Computed values

| Crystal | Space group | System | observed | Theory | Remark | Result |
|---|---|---|---|---|---|---|
| HfMgTa2 | Pmm2, No. 25 | at 8 gigapascals | - | SCAN | - | computed energy gap 0.00 eV |
| YZnIn | Imma | - | - | r²SCAN | - | N(E) within ~0.2 eV of EF 0.716 states/eV per atom |
| NbTiSe2Te2 | P3m1 | - | - | LDA | - | E_form -0.76 eV atom⁻¹ |
| GaMnNi2 | I4/mmm, No. 139 | - | a = 3.852, c = 6.58 Å (non-modulated tetragonal martensite); GaMnNi2 (L2_1, Fm-3m): density 8.22 g/cm³ (single crystal, X-ray density from cell with a = 5.805 A, X-ray diffraction) | PBEsol | - | cell length a 3.731 angstrom; lattice parameter c 6.663 angstrom; D_calc 8.667 g cm⁻³; mean distance to the closest neighbouring atom 2.501 angstrom; d_min(Ni–first shell) 2.501 angstrom; maximum first-shell bond length around nickel 2.638 angstrom |
| Ba4KOP3 | I4/mcm, No. 140 | - | - | SevenNet-0 (machine-learned potential) | - | modulus of rigidity (Hill average) 13.20 GPa; VRH Young's modulus 34.24 GPa; elastic stiffness c11 54.57 GPa; elastic stiffness c12 16.50 GPa; elastic stiffness c13 15.51 GPa; elastic stiffness c33 49.28 GPa |
| GaP | - | - | volume 20.24 Å³/atom (diffraction) | PBE | - | mean atomic volume 20.8 Å³ per atom |
| Al2CuTa | I-4m2, No. 119 | - | - | PBE | doubtful: it includes the strain energy of another functional's geometry | E_form -0.09 eV atom⁻¹ |
| HfMoO5 | C2/m | -2.4% uniaxial strain along [100] | - | HSE06@PBE | - | computed energy gap 3.76 eV |
| Rb2WBr6 | Fm-3m | - | formation enthalpy -1106 kJ/mol (single crystal, 298 K) | PET-OMat-S (machine-learned potential) | - | E_form -1.21 eV atom⁻¹ |
| BaO6SrTi2 | P4/mmm, No. 123 | -0.5% [001] uniaxial strain | - | PET-MAD-S 1.6 (machine-learned potential) | - | mean atomic volume 12.3 Å³ per atom |
| AlC4SiTi6 | P-6m2, No. 187 | +1% [1-100] uniaxial strain | - | PBE | - | mean atomic volume 12.5 Å³ per atom |
| niccolite (AsNi) | - | - | - | PBE | - | N(E) within ~0.2 eV of EF 0.599 states/eV per atom; mean Fermi speed 5.294 10⁵ m/s; free-carrier plasma energy averaged over all directions 6.381 eV; bare in-plane plasma frequency ωp,ab 6.346 eV; free-carrier plasma energy in the c direction 6.450 eV; orientation-averaged ρλ product 8.164 10⁻¹⁶ Ω m² |
| Se2Sn | - | two-dimensional crystal | - | LDA | - | valence band maximum below the vacuum level 6.12 eV |
| Bi2CuMgSr | P3m1, No. 156 | - | - | RPBE | - | mean atomic volume 31.4 Å³ per atom |
| Ru3Si3VZr2 | Amm2, No. 38 | - | - | PET-OMat-S (machine-learned potential) | - | lowest optical-branch frequency at the BZ center (negative for an imaginary mode) 103.2 cm-1 |
| tetragonal H2Ti | - | biaxially strained by -1.6% in the (001) plane | - | PET-OMAD-S (machine-learned potential) | - | elastic strain energy -0.109 meV atom⁻¹; mean in-plane stress σ∥ (positive = tensile) 0.185 GPa |
| Ge5Si9 | R3m, No. 160 | -0.75% [0001] uniaxial strain | - | PBE | - | cell length a 3.936 angstrom; lattice parameter c 66.90 angstrom; D_calc 3.418 g cm⁻³; mean distance to the closest neighbouring atom 2.389 angstrom; d_min(Si–first shell) 2.355 angstrom; maximum first-shell bond length around silicon 2.417 angstrom |
| Au4CsRb3 | P4/mmm, No. 123 | P4/mmm atomic arrangement with 33% mixed pairs | - | PBE | doubtful: it includes the strain energy of another functional's geometry | energy difference ΔE with respect to the Im-3m ordered configuration -2.639 meV atom⁻¹ |
| CrN2Zr | P-6m2, No. 187 | - | - | PBEsol | without LO-TO splitting | highest-frequency Γ mode without LO–TO splitting 628 cm-1 |
| N5Nb3Ta2 | C2/m, No. 12 | at 2 gigapascals | - | PBEsol | - | mean atomic volume 10.5 Å³ per atom |
| MgZn4O5 | Cm | -1% biaxial strain in the (100) plane | - | PBE | - | hole effective mass (harmonic mean over directions) 0.550 mₑ; elastic strain energy 1.527 meV atom⁻¹; mean in-plane stress σ∥ (positive = tensile) -1.840 GPa |
| Br6Cs2InLi | Fm-3m, No. 225 | at 1.5 gigapascals | - | SevenNet-l3i5 (machine-learned potential) | - | mean atomic volume 31.8 Å³ per atom |
| anti-Ruddlesden-Popper Ba4Sb2O | I4/mmm | - | - | PET-OMat-S+D3(BJ) (machine-learned potential) | - | modulus of rigidity (Hill average) 21.26 GPa; VRH Young's modulus 53.51 GPa; elastic stiffness c11 74.81 GPa; elastic stiffness c12 19.74 GPa; elastic stiffness c13 20.69 GPa; elastic stiffness c33 62.03 GPa |
| MnNi2 | I4/mmm, No. 139 | - | - | PBEsol | not the ground state | mean atomic volume 10.3 Å³ per atom |
| alpha-cristobalite SiO2 | P43212 | +1% uniaxial strain along [110] | - | PBE | - | average transverse strain 0.067 % |
| TiMoS2Se2 | P3m1 | - | - | GFN1-xTB (tight binding) | doubtful: it relaxed to a cell whose proportions differ from the given one's by over 8% | mean atomic volume 18.6 Å³ per atom |
| cubic Laves phase Al2Lu | Fd-3m, No. 227 | - | - | PW91 | - | mean atomic volume 19.3 Å³ per atom |
| Sc2InGaO6 | R3 | - | - | HSE06+D3(BJ)-ATM | - | computed min. direct gap 5.583 eV |
| HfN8Zr7 | C2/m, No. 12 | - | - | PBEsol | - | mean atomic volume 11.7 Å³ per atom |
| HgGa2S4 | P-42m | - | - | r²SCAN | - | E_form -0.68 eV atom⁻¹ |
| RuW7 | Im-3m | - | - | PBEsol | - | N(E) within ~0.2 eV of EF 0.721 states/eV per atom |
| C3Ge2Si4Sn | P3m1, No. 156 | - | - | GFN1-xTB (tight binding) | - | mean atomic volume 14.9 Å³ per atom |